orthorhombic YCu (No. 63) by AM05 (remark: doubtful: it includes the strain energy of another functional's geometry) => formation enthalpy -0.20 eV/atom [measured: YCu (Pm-3m): formation enthalpy -39 kJ/mol]
trigonal ScInAlN₃ (No. 156) by DFT (r2SCAN) => formation enthalpy -1.15 eV/atom
orthorhombic Y₃Ni₃Sn (No. 63) by hybrid DFT (HSE06) (remark: doubtful: it includes the strain energy of another functional's geometry) => formation enthalpy -0.55 eV/atom
TaMo6Cr (Cm) by hybrid DFT (HSE06) (remark: doubtful: it includes the strain energy of another functional's geometry) => formation enthalpy 0.11 eV/atom
InBi2S4 (Pbam) by hybrid DFT (HSE06) (remark: doubtful: it includes the strain energy of another functional's geometry) => formation enthalpy -0.29 eV/atom
cubic Au₂CuSn (No. 225) by SevenNet-0 (machine-learned potential) => formation enthalpy 0.01 eV/atom
tetragonal Pt₂Si₃ (No. 116) by hybrid DFT (HSE06) (remark: doubtful: it includes the strain energy of another functional's geometry) => formation enthalpy -0.26 eV/atom
tetragonal ZrNbGe (No. 139) by DFT (PBEsol) => formation enthalpy -0.77 eV/atom